First-principles data

Task: estimate the DFT-PBE result for ZnAs (Pbca).
Answer: length of lattice vector a 5.745 Å, unit-cell edge length b 7.324 Å, length of lattice vector c 7.635 Å, density 5.802 g/cc, average distance from each atom to its closest neighbor 2.480 Å and smallest interatomic separation 2.465 Å
Measurements on it find a = 5.677, b = 7.28, c = 7.559 Å (X-ray diffraction, on the paper's own axes).

Q: What does DFT-PBE give for HfTi2CN2 (Immm)?
A: The length of lattice vector a is 3.097 Å, the unit-cell edge length b is 4.436 Å, the length of lattice vector c is 9.265 Å, the density is 8.201 g/cc, the average distance from each atom to its closest neighbor is 2.179 Å and the smallest interatomic separation is 2.164 Å.

Q: What does DFT-PBEsol give for MoTi3Si4 (Pmmm) (under -1.5% of biaxial strain in the (010) plane (on the ordered crystal's own axes))?
A: The length of lattice vector a is 3.440 Å, the unit-cell edge length b is 4.400 Å and the length of lattice vector c is 7.399 Å.

Q: What does DFT-PBEsol give for Au at the Li position in Zn3CdPt3Li (P-4m2) (1 in 4)?
A: The length of lattice vector a is 3.814 Å, the length of lattice vector c is 8.104 Å, the average distance from the dopant site to its 12 nearest neighbors is 2.756 Å and the relative change in mean atomic volume is 1.375 %.

Q: What does DFT-PBEsol give for MnAu4 (I4/m)?
A: The length of lattice vector a is 6.437 Å, the length of lattice vector c is 3.947 Å, the density is 17.11 g/cc, the average distance from each atom to its closest neighbor is 2.811 Å and the smallest interatomic separation is 2.809 Å.
When MnAu4 (I4/m) is measured, a = 6.459, c = 4.042 Å (tetragonal Ni4Mo-type, X-ray diffraction) and the density is 16.7 g/cm³ (ordered tetragonal).

Task: estimate the DFT-PBE result for a 2D sheet of GeSe.
Answer: length of lattice vector a 3.974 Å, unit-cell edge length b 4.257 Å, average distance from each atom to its closest neighbor 2.530 Å, height difference Δz between the highest and lowest atoms 2.602 Å and average distance d_avg from Se to the 3 nearest atoms 2.621 Å

Q: What does DFT-r2SCAN give for Al3Ga2Sb5 (Imm2)?
A: The length of lattice vector a is 4.363 Å, the unit-cell edge length b is 21.80 Å, the length of lattice vector c is 6.158 Å, the density is 4.702 g/cc, the average distance from each atom to its closest neighbor is 2.664 Å and the smallest interatomic separation is 2.657 Å.

Q: What does DFT-PBEsol give for AlSn15Te16 (Im-3m)?
A: The length of lattice vector a is 12.52 Å.

Q: What does PBE+D3(BJ) give for Sn2S2SeTe (P3m1)?
A: The length of lattice vector a is 3.805 Å and the length of lattice vector c is 11.96 Å.

Q: What does DFT-PBE give for Sn at the Pb position in Pb2Pd (I4/mcm) (1 in 16)?
A: The length of lattice vector a is 6.999 Å, the length of lattice vector c is 5.936 Å, the average distance from the dopant site to its 15 nearest neighbors is 3.436 Å and the relative change in mean atomic volume is -0.614 %.

Task: estimate the DFT-PBE result for Al2O3 (R3m).
Answer: length of lattice vector a 3.040 Å and length of lattice vector c 17.53 Å

Q: What does DFT-PBEsol give for ZrC (I4/mmm)?
A: The length of lattice vector a is 3.303 Å, the length of lattice vector c is 4.671 Å, the density is 6.726 g/cc, the average distance from each atom to its closest neighbor is 2.335 Å and the average distance d_avg from Zr to the 6 nearest atoms is 2.336 Å.
In the lab, ZrC (Fm-3m) shows a density of 6.44 g/cm³.

Task: estimate the PBE+D3(BJ) result for TiHfSe2Te2 (P2/m).
Answer: length of lattice vector a 6.310 Å, unit-cell edge length b 3.663 Å, length of lattice vector c 6.417 Å, density 7.165 g/cc, average distance from each atom to its closest neighbor 2.658 Å and conventional-cell β 92.18 deg

Q: What does DFT-PBE give for In2Al2As2SbP (Pm)?
A: The length of lattice vector a is 6.012 Å, the unit-cell edge length b is 4.251 Å, the length of lattice vector c is 8.510 Å and the conventional-cell β is 90.31 deg.

Q: What does DFT-PBE give for SiGe (P3m1)?
A: The length of lattice vector a is 3.962 Å and the length of lattice vector c is 12.98 Å.

Task: estimate the DFT-PBEsol result for Al at the Sc position (site 3 of 3) in Sc5YN6 (P-3m1) (1 in 15).
Answer: length of lattice vector a 3.197 Å, length of lattice vector c 15.66 Å, average distance from the dopant site to its 6 nearest neighbors 2.182 Å and relative change in mean atomic volume -1.199 %

Q: What does DFT-r2SCAN give for Bi at the Ti position in Nb2TiN3 (P21/m) (1 in 4)?
A: The length of lattice vector a is 3.010 Å, the unit-cell edge length b is 5.520 Å, the length of lattice vector c is 7.941 Å, the average distance from the dopant site to its 6 nearest neighbors is 2.403 Å and the relative change in mean atomic volume is 4.981 %.

Q: What does DFT-PBEsol give for CoFe (Pm-3m)?
A: The length of lattice vector a is 2.797 Å, the density is 8.707 g/cc, the average distance from each atom to its closest neighbor is 2.423 Å and the average distance d_avg from Co to the 8 nearest atoms is 2.423 Å.
Experimentally, it has a = 2.86 Å (wairauite) and a density of 8.2 g/cm³ (wairauite).

Task: estimate the DFT-PBE result for SnSi3 (R3m).
Answer: length of lattice vector a 4.071 Å, length of lattice vector c 20.04 Å, density 3.515 g/cc, average distance from each atom to its closest neighbor 2.430 Å and smallest separation between two non-hydrogen atoms 2.357 Å

Task: estimate the PBE+D3(BJ) result for montroydite (HgO) (Pnma).
Answer: length of lattice vector a 6.673 Å, unit-cell edge length b 5.657 Å and length of lattice vector c 3.644 Å
Experiment gives it a = 6.613, b = 5.521, c = 3.522 Å (diffraction, on the paper's own axes).

Q: What does DFT-r2SCAN give for full-Heusler GaZrCo2?
A: The length of lattice vector a is 6.025 Å.

Q: What does DFT-PBEsol give for Al2NP (P3m1)?
A: The length of lattice vector a is 3.458 Å, the length of lattice vector c is 5.771 Å, the density is 2.749 g/cc, the average distance from each atom to its closest neighbor is 2.025 Å and the mean nearest-neighbour distance of Al is 1.975 Å.

Q: What does DFT-PBEsol give for As at the C position in Fe2Li2CS (P4mm) (1 in 4)?
A: The length of lattice vector a is 3.565 Å, the length of lattice vector c is 5.509 Å, the average distance from the dopant site to its 4 nearest neighbors is 2.314 Å and the relative change in mean atomic volume is 6.127 %.

Q: What does DFT-PBEsol give for O substituting for N in willemite-II Si3N4 (I-43d) (12.5% O)?
A: The length of lattice vector a is 6.489 Å, the average distance from the dopant site to its 3 nearest neighbors is 1.813 Å and the relative change in mean atomic volume is 1.456 %.

Task: estimate the DFT-PBE result for InAlPAs (R3m).
Answer: length of lattice vector a 4.135 Å, length of lattice vector c 20.20 Å, density 4.125 g/cc, average distance from each atom to its closest neighbor 2.453 Å and average distance d_avg from As to the 4 nearest atoms 2.552 Å

Q: What does DFT-PBEsol give for In at the Si position in GeSiCSn (R3m) (1 in 7)?
A: The length of lattice vector a is 3.733 Å, the length of lattice vector c is 18.67 Å, the d_avg (doped site to nearest atom) is 2.185 Å and the relative change in mean atomic volume is 1.815 %.

Q: What does PBE+D3(BJ) give for SnSSe (P3m1)?
A: The length of lattice vector a is 3.749 Å, the length of lattice vector c is 17.69 Å, the density is 5.317 g/cc, the average distance from each atom to its closest neighbor is 2.639 Å and the average interlayer distance d is 5.895 Å.

Q: What does DFT-PBE give for Cu2GaAlO4 (P2/m)?
A: The length of lattice vector a is 5.120 Å, the unit-cell edge length b is 2.947 Å and the length of lattice vector c is 5.986 Å.

Task: estimate the DFT-PBE result for hollandite-type Ir4KO8 (I4/m).
Answer: length of lattice vector a 10.06 Å and length of lattice vector c 3.206 Å
As measured, it has a = 10.049, c = 3.15 Å (110 K, diffraction).

Q: What does DFT-r2SCAN give for C at the N position (next to 1 Nb and 1 Ta) in NbTa3N4O4 (Cm) (12.5% C)?
A: The length of lattice vector a is 13.14 Å, the unit-cell edge length b is 3.861 Å, the length of lattice vector c is 6.756 Å, the average distance from the dopant site to its 2 nearest neighbors is 1.995 Å and the relative change in mean atomic volume is 0.958 %.

Task: estimate the DFT-r2SCAN result for Pd substituting for Cu in LaCu2In (Fm-3m) (1 in 16).
Answer: length of lattice vector a 6.864 Å, average distance from the dopant site to its 8 nearest neighbors 2.992 Å and relative change in mean atomic volume 0.474 %

Task: estimate the PBE+D3(BJ) result for Pb at the In position (site 1 of 3) in GaIn3Se2S2 (P3m1) (8.33% Pb).
Answer: length of lattice vector a 3.910 Å, length of lattice vector c 16.34 Å, average distance from the dopant site to its 4 nearest neighbors 2.781 Å and relative change in mean atomic volume 1.473 %